Calculated properties

Formula & Symmetry & Case & Theory & Remark & Calculated direct gap Eg,dir [eV] & experimental value \\
\hline
1T-HfSe2 & - & - & HSE06+D3 & - & 2.235 & smallest direct gap 2.02 eV (1T, reflectivity) \\
Pb5Sn2Se2Te5 & R3m & at 2 GPa & PBEsol & doubtful: the gap is so narrow that the bands may be crossed or inverted & 0.159 & - \\